Relaxed structures from a DFT study of Br on O's site in Dy2O3 (Ia-3)

They can include metastable forms and reference structures, such as a clean host or a free molecule. Learned potentials proposed many of the starting structures, and made any amorphous part.

A periodic cell (BrDy32O47, charge -1), relaxed in HSE06:
80
Lattice="0 0 -10.5989 0 10.5989 0 10.5989 0 0" pbc="T T T"
Dy 0.006 -0.001 -10.571
Dy 7.943 7.629 -10.595
Dy 2.66 8.26 -10.596
Dy 7.85 2.294 -10.516
Dy 0.027 5.375 -10.521
O 3.79 1.389 -9.606
O 9.115 9.228 -9.563
O 6.754 3.948 -9.537
O 1.531 6.671 -9.543
O 3.892 4.368 -9.294
O 4.274 9.079 -9.267
O 9.532 1.497 -9.222
O 1.013 3.782 -9.223
O 6.364 6.789 -9.244
O 6.646 1.012 -9.101
O 9.233 6.362 -9.075
O 1.38 9.534 -9.103
Dy 5.181 2.793 -8.254
Dy 0.045 7.895 -8.303
Dy 3.05 10.574 -7.989
Dy 8.235 10.582 -7.974
Dy 7.638 5.271 -7.938
Dy 2.414 5.17 -7.848
Dy 0.016 2.623 -7.587
Dy 5.309 7.933 -7.633
O 1.439 1.008 -6.868
O 4.47 1.29 -6.786
O 3.915 6.448 -6.819
O 6.678 9.502 -6.79
O 6.496 3.732 -6.679
O 9.248 4.232 -6.748
O 9.485 8.981 -6.739
O 1.03 6.8 -6.625
O 9.128 1.276 -6.358
O 6.783 6.623 -6.378
O 1.395 3.923 -6.305
O 3.796 9.208 -6.346
Dy 3.007 2.502 -5.678
Dy 0.012 10.349 -5.542
Dy 5.219 5.172 -5.435
Dy 7.988 2.946 -5.256
Dy -0.001 5.286 -5.256
Dy 2.673 7.601 -5.297
Dy 7.905 8.22 -5.307
Dy 5.306 10.535 -5.283
O 6.809 1.333 -4.242
O 3.801 3.909 -4.187
O 9.092 6.682 -4.228
O 1.523 9.264 -4.242
Br 0.876 1.864 -4.125
O 3.923 1.039 -3.864
O 4.251 6.765 -3.949
O 6.384 9.06 -3.915
O 9.263 9.561 -3.877
O 9.499 3.855 -3.778
O 6.656 4.223 -3.819
O 1.362 6.369 -3.773
Dy 5.292 2.631 -2.999
Dy 0.001 7.962 -2.979
Dy 2.988 5.292 -2.659
Dy 8.23 5.343 -2.655
Dy 7.644 10.591 -2.66
Dy 2.376 10.577 -2.618
Dy 5.293 7.936 -2.341
Dy 10.412 2.82 -1.967
O 6.661 6.404 -1.519
O 3.932 9.556 -1.516
O 9.175 1.055 -1.419
O 6.336 1.487 -1.375
O 4.259 3.793 -1.401
O 1.344 4.33 -1.433
O 9.555 6.835 -1.356
O 1.064 9.115 -1.368
O 1.455 1.397 -1.088
O 3.804 6.682 -1.08
O 6.803 9.238 -1.056
O 8.975 4.036 -0.895
Dy 5.308 0.014 0.001
Dy 2.65 3.018 -0.009
Dy 5.317 5.31 -0.049

A periodic cell (BrDy32O47, net moment 1 μB), relaxed in HSE06 with forces of up to 0.14 eV/Å left:
80
Lattice="0 0 -10.5989 0 10.5989 0 10.5989 0 0" pbc="T T T"
Dy 7.934 7.622 -10.589
Dy 0 10.594 -10.58
Dy 7.861 2.292 -10.535
Dy 0.01 5.375 -10.532
O 3.785 1.375 -9.594
O 9.105 9.23 -9.566
O 6.762 3.936 -9.533
O 1.526 6.668 -9.533
O 4.274 9.066 -9.268
O 9.531 1.498 -9.227
O 1.017 3.786 -9.23
O 3.904 4.312 -9.218
O 6.357 6.776 -9.23
O 6.636 1.034 -9.101
O 9.224 6.356 -9.073
O 1.373 9.533 -9.104
Dy 5.244 2.729 -8.288
Dy 0.021 7.906 -8.309
Dy 3.043 10.552 -7.991
Dy 8.232 10.583 -7.976
Dy 2.358 5.242 -7.904
Dy 7.631 5.269 -7.933
Dy 0.008 2.622 -7.593
Dy 5.303 7.921 -7.626
O 1.447 1.023 -6.87
O 4.445 1.313 -6.782
O 3.922 6.388 -6.806
O 6.668 9.504 -6.797
O 6.439 3.742 -6.663
O 9.242 4.222 -6.743
O 9.478 8.987 -6.745
O 1.029 6.803 -6.637
O 9.123 1.278 -6.361
O 6.788 6.626 -6.359
O 1.448 3.935 -6.348
O 3.797 9.192 -6.349
Dy 2.994 2.472 -5.646
Dy 0.012 10.345 -5.549
Dy 5.268 5.225 -5.369
Dy 7.981 2.946 -5.255
Dy 0.004 5.277 -5.255
Dy 2.67 7.589 -5.294
Dy 7.912 8.232 -5.303
Dy 5.307 10.529 -5.285
O 1.525 9.26 -4.252
O 6.797 1.335 -4.242
O 3.813 3.923 -4.22
O 9.101 6.679 -4.238
Br 0.862 1.868 -4.135
O 3.9 1.06 -3.887
O 4.263 6.77 -3.938
O 6.376 9.062 -3.913
O 9.265 9.565 -3.882
O 9.492 3.854 -3.78
O 6.658 4.234 -3.806
O 1.367 6.362 -3.778
Dy 5.291 2.631 -2.998
Dy 0.002 7.962 -2.985
Dy 2.987 5.29 -2.654
Dy 7.642 10.59 -2.662
Dy 8.237 5.35 -2.648
Dy 2.367 10.575 -2.622
Dy 5.296 7.936 -2.324
Dy 10.417 2.824 -1.97
O 6.652 6.385 -1.5
O 3.929 9.559 -1.521
O 9.177 1.059 -1.429
O 6.329 1.483 -1.379
O 4.25 3.792 -1.393
O 1.345 4.332 -1.431
O 9.551 6.84 -1.356
O 1.063 9.116 -1.374
O 1.456 1.399 -1.092
O 3.796 6.674 -1.067
O 6.801 9.235 -1.053
O 8.979 4.036 -0.897
Dy 5.302 0.003 -0.008
Dy 2.649 3.008 -0.009
Dy 5.303 5.306 -0.026
Dy 2.655 8.265 -0.004

A periodic cell (BrDy32O47, charge +1), relaxed in DD-RSH-CAM with forces of up to 0.32 eV/Å left:
80
Lattice="0 0 -10.5989 0 10.5989 0 10.5989 0 0" pbc="T T T"
Dy 0.001 -0.001 -10.592
Dy 7.886 2.29 -10.562
Dy 2.65 2.999 -10.586
Dy 5.291 5.3 -10.595
Dy 7.925 7.617 -10.584
Dy 10.594 5.384 -10.542
O 3.812 1.364 -9.592
O 9.11 9.23 -9.577
O 6.778 3.925 -9.535
O 1.508 6.691 -9.547
O 4.272 9.064 -9.264
O 9.543 1.499 -9.23
O 1.02 3.812 -9.231
O 6.348 6.762 -9.217
O 6.66 1.027 -9.128
O 3.915 4.243 -9.091
O 9.215 6.356 -9.074
O 1.374 9.542 -9.108
Dy 5.329 2.655 -8.335
Dy 0 7.92 -8.323
Dy 2.312 5.321 -7.954
Dy 3.036 10.556 -8.001
Dy 8.243 10.577 -7.986
Dy 7.626 5.27 -7.931
Dy 0.019 2.621 -7.604
Dy 5.3 7.918 -7.622
O 1.45 1.024 -6.853
O 4.398 1.408 -6.77
O 3.934 6.324 -6.783
O 9.461 8.987 -6.76
O 6.657 9.52 -6.804
O 9.245 4.208 -6.742
O 6.355 3.762 -6.648
O 1.032 6.812 -6.649
O 9.126 1.278 -6.373
O 1.548 3.939 -6.39
O 6.804 6.646 -6.357
O 3.801 9.197 -6.361
Dy 2.95 2.422 -5.569
Dy 0.009 10.321 -5.568
Dy 7.98 2.948 -5.26
Dy 0.017 5.272 -5.259
Dy 5.346 5.31 -5.285
Dy 2.674 7.585 -5.293
Dy 7.918 8.246 -5.302
Dy 5.313 10.539 -5.296
O 3.847 3.941 -4.284
O 9.115 6.674 -4.251
O 1.524 9.253 -4.259
O 6.783 1.347 -4.249
Br 0.788 1.837 -4.143
O 3.874 1.083 -3.895
O 4.267 6.785 -3.918
O 6.362 9.078 -3.918
O 9.267 9.557 -3.894
O 9.501 3.857 -3.782
O 6.677 4.235 -3.791
O 1.379 6.353 -3.789
Dy 5.299 2.637 -2.99
Dy 0.006 7.958 -2.992
Dy 7.65 10.595 -2.673
Dy 2.992 5.29 -2.65
Dy 8.251 5.354 -2.638
Dy 2.364 10.562 -2.617
Dy 5.302 7.938 -2.308
Dy 10.429 2.845 -1.95
O 6.642 6.363 -1.478
O 3.929 9.556 -1.522
O 9.187 1.07 -1.441
O 6.333 1.477 -1.389
O 4.24 3.793 -1.379
O 1.362 4.338 -1.418
O 9.541 6.847 -1.362
O 1.068 9.121 -1.383
O 1.467 1.409 -1.094
O 3.794 6.665 -1.053
O 6.809 9.229 -1.068
O 8.985 4.044 -0.897
Dy 2.655 8.276 -0.011
Dy 5.309 10.583 -0.025

A periodic cell (BrDy32O47, charge -1), relaxed in DD-RSH-CAM with forces of up to 0.14 eV/Å left:
80
Lattice="0 0 -10.5989 0 10.5989 0 10.5989 0 0" pbc="T T T"
Dy 7.942 7.628 -10.595
Dy 2.661 8.259 -10.596
Dy 0.005 10.596 -10.572
Dy 7.849 2.294 -10.516
Dy 0.026 5.375 -10.52
O 3.794 1.389 -9.603
O 9.117 9.226 -9.563
O 6.753 3.947 -9.536
O 1.526 6.674 -9.545
O 3.893 4.364 -9.296
O 4.272 9.081 -9.265
O 9.531 1.494 -9.222
O 1.016 3.784 -9.223
O 6.365 6.788 -9.243
O 6.65 1.011 -9.106
O 9.232 6.364 -9.078
O 1.381 9.532 -9.106
Dy 5.187 2.79 -8.253
Dy 0.043 7.895 -8.303
Dy 3.049 10.574 -7.988
Dy 8.235 10.581 -7.975
Dy 2.416 5.175 -7.851
Dy 7.639 5.271 -7.939
Dy 0.016 2.624 -7.588
Dy 5.308 7.933 -7.634
O 1.437 1.006 -6.869
O 4.463 1.291 -6.784
O 3.915 6.452 -6.816
O 6.679 9.5 -6.79
O 6.5 3.737 -6.679
O 9.247 4.231 -6.747
O 9.483 8.982 -6.741
O 1.032 6.8 -6.626
O 9.128 1.277 -6.362
O 6.782 6.625 -6.383
O 1.394 3.924 -6.311
O 3.799 9.207 -6.346
Dy 3.004 2.504 -5.672
Dy 0.006 10.348 -5.543
Dy 5.223 5.177 -5.431
Dy 7.988 2.948 -5.257
Dy 0.001 5.285 -5.257
Dy 2.673 7.602 -5.298
Dy 7.904 8.219 -5.308
Dy 5.308 10.538 -5.287
O 6.809 1.335 -4.24
O 3.807 3.909 -4.186
O 9.095 6.683 -4.228
O 1.519 9.262 -4.242
Br 0.87 1.864 -4.123
O 3.925 1.038 -3.862
O 4.247 6.765 -3.946
O 6.384 9.063 -3.915
O 9.26 9.556 -3.879
O 9.496 3.86 -3.775
O 6.659 4.22 -3.819
O 1.364 6.369 -3.776
Dy 5.293 2.631 -2.999
Dy 0.002 7.959 -2.98
Dy 2.988 5.291 -2.659
Dy 8.23 5.345 -2.656
Dy 7.643 10.592 -2.66
Dy 2.377 10.572 -2.615
Dy 5.294 7.936 -2.341
Dy 10.411 2.823 -1.962
O 6.662 6.404 -1.516
O 3.932 9.552 -1.513
O 9.173 1.058 -1.415
O 6.337 1.484 -1.376
O 4.258 3.795 -1.402
O 1.345 4.328 -1.428
O 9.553 6.833 -1.358
O 1.067 9.116 -1.37
O 1.453 1.397 -1.086
O 3.806 6.683 -1.082
O 6.801 9.236 -1.058
O 8.977 4.035 -0.895
Dy 5.308 0.013 0.001
Dy 2.653 3.018 -0.007
Dy 5.316 5.31 -0.046

A periodic cell (BrDy32O47, net moment 1 μB), relaxed in DD-RSH-CAM with forces of up to 0.13 eV/Å left:
80
Lattice="0 0 -10.5989 0 10.5989 0 10.5989 0 0" pbc="T T T"
Dy 7.934 7.623 -10.589
Dy 0 10.593 -10.58
Dy 7.86 2.293 -10.534
Dy 0.01 5.376 -10.53
O 3.787 1.375 -9.592
O 9.107 9.229 -9.564
O 6.76 3.935 -9.531
O 1.523 6.67 -9.529
O 4.271 9.068 -9.268
O 9.529 1.495 -9.227
O 1.02 3.788 -9.23
O 3.904 4.309 -9.222
O 6.359 6.774 -9.229
O 6.637 1.035 -9.104
O 9.223 6.359 -9.075
O 1.374 9.529 -9.106
Dy 5.246 2.727 -8.287
Dy 0.019 7.906 -8.307
Dy 3.042 10.552 -7.991
Dy 8.23 10.582 -7.976
Dy 2.36 5.243 -7.905
Dy 7.633 5.269 -7.933
Dy 0.009 2.622 -7.594
Dy 5.303 7.922 -7.627
O 1.447 1.022 -6.867
O 4.441 1.312 -6.782
O 3.921 6.393 -6.803
O 6.67 9.501 -6.795
O 6.444 3.743 -6.664
O 9.242 4.219 -6.741
O 9.475 8.99 -6.746
O 1.032 6.801 -6.638
O 9.125 1.278 -6.365
O 1.447 3.933 -6.352
O 6.786 6.628 -6.362
O 3.8 9.192 -6.352
Dy 2.994 2.473 -5.644
Dy 0.01 10.345 -5.549
Dy 5.27 5.226 -5.369
Dy 7.984 2.943 -5.255
Dy 0.006 5.274 -5.254
Dy 2.671 7.59 -5.294
Dy 7.912 8.229 -5.303
Dy 5.308 10.53 -5.287
O 1.521 9.26 -4.25
O 6.794 1.336 -4.239
O 3.817 3.922 -4.219
O 9.104 6.679 -4.236
Br 0.852 1.876 -4.14
O 3.898 1.063 -3.889
O 4.261 6.768 -3.938
O 6.378 9.065 -3.912
O 9.263 9.56 -3.884
O 9.49 3.856 -3.775
O 6.66 4.231 -3.808
O 1.369 6.364 -3.781
Dy 5.291 2.631 -2.997
Dy 0.002 7.96 -2.984
Dy 2.986 5.288 -2.655
Dy 7.643 10.59 -2.662
Dy 8.235 5.351 -2.647
Dy 2.367 10.575 -2.623
Dy 5.295 7.937 -2.325
Dy 10.417 2.825 -1.966
O 6.653 6.388 -1.498
O 3.926 9.557 -1.519
O 9.176 1.062 -1.425
O 6.332 1.48 -1.38
O 4.249 3.794 -1.394
O 1.346 4.33 -1.426
O 9.549 6.837 -1.357
O 1.066 9.117 -1.375
O 1.453 1.4 -1.095
O 3.798 6.675 -1.071
O 6.798 9.233 -1.056
O 8.98 4.035 -0.897
Dy 5.302 0.002 -0.009
Dy 2.65 3.007 -0.009
Dy 5.303 5.306 -0.026
Dy 2.655 8.263 -0.004
